DFT results

tetragonal SnZn2S4 [I-4] was studied in SevenNet-l3i5+D3(BJ) (machine-learned potential), where its C44 equals 32.27 GPa, its VRH Poisson's ratio equals 0.288, its longitudinal wave velocity of the polycrystalline aggregate equals 4.285 km/s, its shear sound speed (polycrystalline) equals 2.340 km/s and its Debye temperature (elastic) equals 277.9 K. Within SevenNet-l3i5 (machine-learned potential), tetragonal ZnAu2SiO4 [I-4] (remark: without LO-TO splitting) is found to have a maximum zone-center phonon frequency (no LO-TO splitting) of 829 cm^-1. Within BEEF-vdW, trigonal Al2Ga3BAs6 [P3m1] is found to have a lowest Γ-point phonon frequency excluding acoustic modes (imaginary reported as negative) of 38.73 cm^-1. Within PET-OMAD-S (machine-learned potential), tetragonal AlInSc2C [P4/mmm] (remark: without LO-TO splitting) is found to have a maximum zone-center phonon frequency (no LO-TO splitting) of 737 cm^-1. tetragonal ordered ZnGe0.5Si0.5N2 [I-42m] was studied in PBEsol, where its C13 equals 149.2 GPa, its C33 equals 295.7 GPa, its C44 equals 139.9 GPa, its VRH Poisson's ratio equals 0.272, its longitudinal wave velocity of the polycrystalline aggregate equals 7.838 km/s and its shear sound speed (polycrystalline) equals 4.384 km/s. Within SOGGA, orthorhombic AuPtAg10 [Fmmm] (+3% (100) biaxial strain, out-of-plane dimension fixed) is found to have a DOS near E_F (about ±0.4 eV) of 0.290 states/eV per atom, a strain energy of 25.20 meV per atom and an average in-plane stress (σ_xx + σ_yy)/2 (tensile > 0) of 7.675 GPa. Within PET-OMAD-S (machine-learned potential), tetragonal AlZnCa [P4/nmm] is found to have a G_VRH of 25.73 GPa, a Hill-averaged Young's modulus of 64.59 GPa, a C11 of 87.48 GPa, a C12 of 11.43 GPa, a C13 of 32.61 GPa and a C33 of 67.32 GPa. Within WC, BaTe [Pm-3m] (at 1.5 GPa) is found to have a theoretical energy band gap of 0.49 eV. Within N12, cubic AuCaSrSb [F-43m] (remark: without LO-TO splitting) is found to have a maximum zone-center phonon frequency (no LO-TO splitting) of 152 cm^-1. Within optB88-vdW, rhombohedral TiCdBr6 [R-3] is found to have a V/N of 27.9 Å^3/atom. SnSi2Ge2 [Cm] was studied in HSE06, where its theoretical energy band gap equals 0.76 eV. YPdAgGe2 [I-4m2] was studied in PBEsol, where its K_0 equals 115 GPa. orthorhombic NbTi2Ge2Si4 [C222] was studied in HSEsol, where its DOS near E_F (about ±0.2 eV) equals 0.237 states/eV per atom. Within PBEsol, trigonal Ga3AuSc2 [P3m1] is found to have a DOS near E_F (about ±0.2 eV) of 0.284 states/eV per atom, a G_VRH of 57.19 GPa, a Hill-averaged Young's modulus of 143.5 GPa, a C11 of 189.3 GPa, a C12 of 91.97 GPa and a C13 of 51.56 GPa. orthorhombic Ga5ZnTi2 [Cmmm] was studied in PBEsol, where its DOS near E_F (about ±0.2 eV) equals 0.567 states/eV per atom, its G_VRH equals 78.17 GPa, its Hill-averaged Young's modulus equals 190.4 GPa, its VRH Poisson's ratio equals 0.218, its longitudinal wave velocity of the polycrystalline aggregate equals 5.573 km/s and its shear sound speed (polycrystalline) equals 3.347 km/s. monoclinic BiYLi2Te4 [P2/m] was studied in HSE06, where its theoretical minimum direct band gap equals 2.054 eV. Within HSE12, tetragonal AlB2N3 [I-4m2] (biaxially strained by +2.25% in the (110) plane) is found to have a theoretical minimum direct band gap of 5.449 eV. Within r2SCAN+SOC, monoclinic ordered Ba0.5Sr0.5F [C2/m] is found to have a V/N of 28.4 Å^3/atom. tetragonal Al2InLaN4 [I-4] (fixed YInAl2N4 cell) was studied in DD-r2SCANH, where its theoretical energy band gap equals 2.60 eV. Within DD-RSH-CAM, palmierite-type strontium orthovanadate (biaxially strained by -1.2% in the (0001) plane) is found to have a theoretical energy band gap of 7.20 eV. Experimentally, unstrained Sr3V2O8 (R-3m) has a band gap of 3.45 eV (powder, 295 K, UV-visible diffuse reflectance). CdHg3Bi4As4 [P3m1] was studied in PBEsol, where its DOS near E_F (about ±0.4 eV) equals 0.362 states/eV per atom, its G_VRH equals 16.24 GPa, its Hill-averaged Young's modulus equals 43.07 GPa, its C11 equals 72.87 GPa, its C12 equals 22.03 GPa and its C13 equals 33.60 GPa. L12 Pd3V (+2.25% [111] uniaxial strain) was studied in r2SCAN (remark: not the ground state; without LO-TO splitting), where its maximum zone-center phonon frequency (no LO-TO splitting) equals 218 cm^-1. orthorhombic Al4Rh3W [Pmmm] was studied in HSE06, where its theoretical energy band gap equals 0.00 eV. orthorhombic Pt2Ir2Sr4CN3 [Fmmm] was studied in r2SCAN+SOC, where its V/N equals 18.9 Å^3/atom. Y6CrIn2N3 [C2/m] was studied in LDA (remark: doubtful: it includes the strain energy of another functional's geometry), where its excess enthalpy over a mechanical mixture of R-3m Y2InN and R-3m Y2CrN equals -5.947 meV per atom. PtPd2 [P-3m1] (+3% biaxial strain in the (0001) plane, other dimensions held) was studied in r2SCAN, where its lowest Γ-point phonon frequency excluding acoustic modes (imaginary reported as negative) equals 72.97 cm^-1. Within rSCAN, rhombohedral ordered InP0.25Sb0.75 [R3m] (fixed Ga4PSb3 cell) is found to have a DOS near E_F (about ±0.2 eV) of 0.026 states/eV per atom. Within PBEsol, TiNb [Fd-3m] is found to have a DOS near E_F (about ±0.2 eV) of 1.942 states/eV per atom and a mean carrier speed at the Fermi energy of 3.364 10⁵ m/s. Within LDA, cubic RuZrK2O6 [Fm-3m] is found to have a DOS near E_F (about ±0.2 eV) of 0.487 states/eV per atom. rhombohedral In5N2As2Sb [R3m] was studied in PBEsol, where its enthalpy of formation equals 0.17 eV atom⁻¹. Within MACE-MPA-0 (machine-learned potential), hexagonal InPdHf [P6_3/mmc] is found to have a K_0 of 130 GPa. Si2CGe [P-4m2] (at 5 GPa) was studied in vdW-DF-cx, where its DOS near E_F (about ±0.2 eV) equals 0.180 states/eV per atom and its mean carrier speed at the Fermi energy equals 4.826 10⁵ m/s.